Calculated properties

When Lu3SiC (space group Pm-3m) is calculated with r2SCAN, the average volume per atom is 20 A^3/atom.

We ran PBEsol against the same mixture on Co2IO6 (space group P312) (compare: mixture) and found that its PBEsol decomposition energy ΔE_decomp (compound minus competing-phase mixture) is 121 meV per atom.

When Rb2CuAuCl6 (space group I4/mmm) is calculated with r²SCAN+D3, the ρ is 4.15 g cm⁻³ and the energy relative to competing phases is -3 meV per atom.

We ran r2SCAN on LuNi4Al8 (space group I4/mmm) and found that its average volume per atom is 14 A^3/atom.

We ran r2SCAN on MgRhH (space group P4/mmm) and found that its average volume per atom is 11 A^3/atom.

Measurements on TlGaTe2 (I4/mcm) find a band gap of 1.2 eV (indirect). We ran HSE06 on thallium gallium ditelluride (TlGaTe2) (space group I4/mcm) and found that its computed VBM–CBM gap is 1.0 eV.

In the lab, BaNb2O6 (P21/c) shows a volume of 13.86 Å³/atom (diffraction). We ran r2SCAN on BaNb2O6 (space group P63/m) and found that its average volume per atom is 16 A^3/atom.

When CsAuCl2 (space group P4/mmm) is calculated with r²SCAN+rVV10, the ρ is 4.47 g cm⁻³ and the atomisation energy per atom is 3.09 eV/atom.

We ran r2SCAN on Li4IrO4 (space group P2/m) (remark: the magnetic order is undecided) and found that its maximum atomic magnetic moment μ_max is 0.44 μB, its μ_0M_s is 0.00 T, its magnitude of the spin polarization at the Fermi level is 0.0 % and its energetic preference for ferromagnetism over the lowest-lying alternative ordering is -3 meV per magnetic atom.

When Rb5AuSn4 (space group I-4) is calculated with r2SCAN, the net magnetization is 0.0 μB per atom.

When Cs2Ti2O5 (space group C2/m) is calculated with HSE06, the computed minimum direct band gap is 5.17 eV.

We ran r²SCAN+U on Be2MnF6 (space group I4/mmm) (remark: the magnetic order is undecided) and found that its net magnetization is 0.0 μB per atom.

When strontium fluorotitanate (SrTiF6) (space group P-31c) is calculated with r²SCAN+U, the net magnetization is 0.0 μB per atom.

When Ba2Cd3Al (space group Cm) is calculated with r²SCAN+rVV10, the formation energy from the elements is -0.3 eV/atom.

We ran HSEsol on AgGaSi2P4 (space group I-4) and found that its average volume per atom is 19 A^3/atom.

We ran r2SCAN on CsRbCrO4 (space group P3m1) and found that its average volume per atom is 21 A^3/atom.

We ran an optimally tuned hybrid with spin-orbit coupling on NaAcSe2 (space group P63mc) and found that its computed VBM–CBM gap is 3.9 eV.

We ran PBE on YAuAl3 (space group I4mm) and found that its net magnetization is 0.0 μB per atom.

In the lab, CoPd3 (alloy, Fm-3m) shows a saturation moment per atom of 0.85 μB (magnetic induction). We ran r2SCAN on CoPd3 (space group Pnma) and found that its net magnetization is 0.8 μB per atom.

We ran r2SCAN on PaP2 (space group P4/nmm) and found that its average volume per atom is 20 A^3/atom.

We ran r2SCAN on ScMoO3 (space group R-3) and found that its average volume per atom is 12 A^3/atom.

We ran HSE06 on PbHf2O6 (space group P42/mnm) and found that its computed VBM–CBM gap is 3.2 eV.

When K4Li2Pr4Bi5 (space group P-3m1) is calculated with r2SCAN, the ρ is 4.74 g cm⁻³ and the density of states at the Fermi level is 0.305 per eV per atom.

In the lab, CdGa4Sb4Te (alloy, F-43m) shows a band gap of 0.8 eV (300 K, handbook value). When CdGa4Sb4Te (space group Imm2) is calculated with r2SCAN, the computed minimum direct band gap is 0.43 eV.